tetragonal SrTiO3 (space group I4/mcm); DFT (LDA); calculated band gap: 1.91 eV [measured: band gap 3.2 eV (single crystal, 4.2 K, spectroscopic ellipsometry)]
SnSi2O6 (space group C222), -1.5% isotropic strain within the (100) plane; HSE06@PBE; calculated band gap: 5.10 eV